DFT results

Task: estimate the r2SCAN+rVV10 result for cadmium zinc selenide (CdZnSe₂) (space group Pna2₁).
Answer: enthalpy of formation -0.77 eV per atom

Q: What does DFT-r2SCAN give for YCBr (space group C2/m)?
A: The relative spread of the superconducting gap over the Fermi surface (r2SCAN, with any SOC correction) is 25 %, the defect-free London length λL calculated with r2SCAN, including the spin-orbit correction if any is 71 nm, the clean-limit coherence length (r2SCAN, with any SOC correction) is 87 nm, the electron–phonon coupling constant times mean square phonon energy (r2SCAN, including any spin–orbit correction) is 1231 meV² and the r2SCAN logarithmically averaged phonon energy ħω_log, with the spin-orbit coupling correction if any is 21.4 meV.

Q: What does DFT-r2SCAN give for a (211) slab of gadolinium platinum oxide (GdPt₂O₄) (space group I4₁/a)?
A: The E_surf is 1.51 J m-2.

Q: What does DFT-r2SCAN give for intermetallic SrGa₂ (space group P6/mmm)?
A: The bulk elastic modulus is 48 GPa.

Measurements on Ba2YCu3O7 (Pmmm) find a linear thermal expansion coefficient of 14 10⁻⁶/K.
Task: estimate the DFT-r2SCAN result for orthorhombic Ba₂YCu₃O₇.
Answer: percentage of the positive CTE contribution offset by negative-Grüneisen modes at 300 K (r2SCAN) 0.00 %, r2SCAN full-QHA average linear CTE at 300 K 16.1 ×10⁻⁶ K⁻¹ and E·⟨αL⟩² (⟨αL⟩ from r2SCAN at T = 300 K) 34.6 J/(m³ K²)

Q: What does DFT-PBEsol give for MnP-type CrP (space group Pnma)?
A: The net magnetization is 0.00 Bohr magnetons per atom.

Task: estimate the DFT-r2SCAN result for hafnium lead nitride (Hf₃PbN) (space group Cmcm).
Answer: mass per unit volume 13.57 g/cm³, decomposition energy ΔEd (compound minus competing phases) 11 meV per atom, cohesive energy Ec 6.20 eV per atom and DOS at the Fermi level 0.37 per eV per atom

Task: estimate the r2SCAN+U+rVV10 result for thallium manganese chloride (TlMn₂Cl₆) (space group P-31m).
Answer: computed VBM–CBM gap 0.89 eV

Task: estimate the DFT-PBEsol result for intermetallic Mg₅Au₄Bi (space group P4/mmm).
Answer: enthalpy of formation -0.51 eV per atom

Q: What does an optimally tuned hybrid (PBE-based, with a spin-orbit correction) give for MgBe2Te3 (space group Cc)?
A: The computed band gap indirectness (E_dir − Eg) from the optimally tuned hybrid is 0.61 eV.

Task: estimate the r2SCAN+rVV10 result for a (100) slab of Cu₂CdSnSe₂S₂ (space group C2) (remark: may be polar).
Answer: E_surf 0.98 J m-2

Task: estimate the DFT-r2SCAN result for a (100) slab of Ti₈CN₇ (space group Fm-3m).
Answer: E_surf 1.50 J m-2

Q: What does r2SCAN+rVV10 give for Ag₃PSe₄ (space group Pmn2₁)?
A: The enthalpy of formation is -0.14 eV per atom.

Task: estimate the r2SCAN, for the best-conducting or the mean polarisation result for intermetallic NaZn₂Al₄ (space group Cmmm).
Answer: energy of the first plasmon for the polarisation of highest conductivity or averaged over polarisations 13.23 eV

Task: estimate the DFT-r2SCAN result for a (100) slab of TaNbO₂N₂ (space group P2₁).
Answer: ionization energy 7.02 eV

When Mg2PN3 (Cmc21) is measured, the band gap is 5.3 eV (powder, N K-edge X-ray emission and absorption spectroscopy).
Task: estimate the GW (G0W0 from r2SCAN) result for wurtzite-derived Mg₂PN₃.
Answer: computed VBM–CBM gap 5.82 eV

Q: What does G0W0 from r2SCAN (with r2SCAN's spin-orbit coupling added) give for indium aluminum antimonide (In₃AlSb₄) (space group P-43m)?
A: The computed lowest direct energy gap at the G0W0 level including spin–orbit interaction is 0.60 eV and the computed minimum direct gap minus fundamental gap from G0W0 with spin-orbit coupling is 0.00 eV.

Q: What does DFT-r2SCAN give for La2PtGe (space group P21/m)?
A: The enthalpy of formation is -1.10 eV per atom.

Task: estimate the DFT-r2SCAN result for yttrium ruthenium oxide (YRu₂O₆) (space group P-31m).
Answer: mass per unit volume 5.78 g/cm³, decomposition energy ΔEd (compound minus competing phases) 41 meV per atom and cohesive energy Ec 5.64 eV per atom

Task: estimate the TASK result for Mo₂SeS₃ (space group P2₁/m).
Answer: computed difference between the minimum direct gap and the fundamental gap with the TASK functional 0.63 eV

Task: estimate the r2SCAN+U result for Li₄Ni₃Ti₃Sb₂O₁₆ (space group Cm).
Answer: enthalpy of formation -2.26 eV per atom

Task: estimate the strained cells' levels (r2SCAN, without spin-orbit coupling) result for ZnIn₃AsSe₄ (space group P1).
Answer: deformation potential Ξ of the conduction band 2.8 eV

Q: What does PBEsol, for the best-conducting or the mean polarisation give for Sm3NiSi2 (space group Pnma) (wavelength: 633, thickness: 10) (remark: above a zero of ε1 at 0.58 eV that is too damped to count)?
A: The energy of the first plasmon for the polarisation of highest conductivity or averaged over polarisations is 14.11 eV.

Task: estimate the DFT-r2SCAN result for scandium oxide (Sc₂O) (space group Fd-3m).
Answer: modulus of rigidity 40 GPa and tensile modulus 106 GPa

Q: What does DFT-r2SCAN give for intermetallic Sc₂Mg₃Ag₃ (space group R3m)?
A: The modulus of rigidity is 28 GPa and the tensile modulus is 73 GPa.

Task: estimate the Boltzmann equation in r2SCAN+rVV10 result for Cd4ZnSe5 (space group R3m).
Answer: coherence fraction κC/(κP + κC) at 300 K from r2SCAN BTE calculations 3.33 %, lattice thermal conductivity anisotropy ratio κ_max/κ_min at 300 K (BTE, r2SCAN) 1.13, minimum principal component of κph(300 K) from the BTE at the r²SCAN level 3.73 W/(m·K), mean ratio of phonon line width to phonon frequency at 300 K (DFT-BTE, r2SCAN) 2.34 % and isotropic average of the lattice thermal conductivity tensor at 300 K (Boltzmann transport, r2SCAN meta-GGA) 4.06 W/(m·K)

Q: What does DFT-r2SCAN give for Ca3N2 (space group P-3m1)?
A: The V/N is 17.1 A^3/atom.

Task: estimate the AMSET (on r2SCAN's bands) result for NbSeSCl₂ (space group C2/m) (wavelength: 355, thickness: 2000, diameter: 80, bias: 5, gap: HSE06, bands: semilocal).
Answer: electron mobility (μe) in the PD 28.9 cm2/V·s and hole mobility in the photodiode 11.2 cm2/V·s

Q: What does DFT-r2SCAN give for a (001) slab of strontium titanium nitride (SrTiN₂) (space group P4/nmm)?
A: The ionization energy is 2.64 eV.

Task: estimate the MPB, on r2SCAN+rVV10 with the gap of HSE06 result for barium mercury sulfide (Ba₂HgS₃) (space group Pnma).
Answer: shortest wavelength with anomalous dispersion in a waveguide 868 nm

Task: estimate the DFT-r2SCAN result for scandium molybdenum nitride (Sc₃MoN₄) (space group P-1).
Answer: V/N 10.9 A^3/atom

Q: What does DFT-r2SCAN give for yttrium manganese gallium oxide (YMnGaO₅) (space group Pbam)?
A: The bulk elastic modulus is 191 GPa.